{"formula": "BiSb3Te6", "sg": "Cm", "case": "neutral Te vacancy (site 5 of 6), 30-atom cell", "measured": "undoped BiSb3Te6 (alloy, R-3m): band gap = 0.17 eV (FTIR absorption edge)", "xc": "B3LYP", "theoretical widest gap near the Fermi level [eV]": 0.642, "theoretical gap between filled and empty levels [eV]": 0.642}
{"formula": "ZrNbC2", "sg": "#166", "case": "neutral C vacancy, 28-atom host supercell, chemical potentials taken from the elemental phases", "xc": "DFT-PBE", "defect formation energy [eV]": 0.48}
{"formula": "K2PdC2", "sg": "#164", "measured": "optical gap = 2.55 eV (at the absorption edge's inflection point, at an unstated temperature, by diffuse reflectance, on a powder)", "xc": "WC", "theoretical band gap [eV]": 1.36}
{"formula": "Ca4PSbO", "sg": "I4mm", "case": "(100) surface, 4.5 Å film", "xc": "DFT-PBEsol", "ionization potential [eV]": 2.60}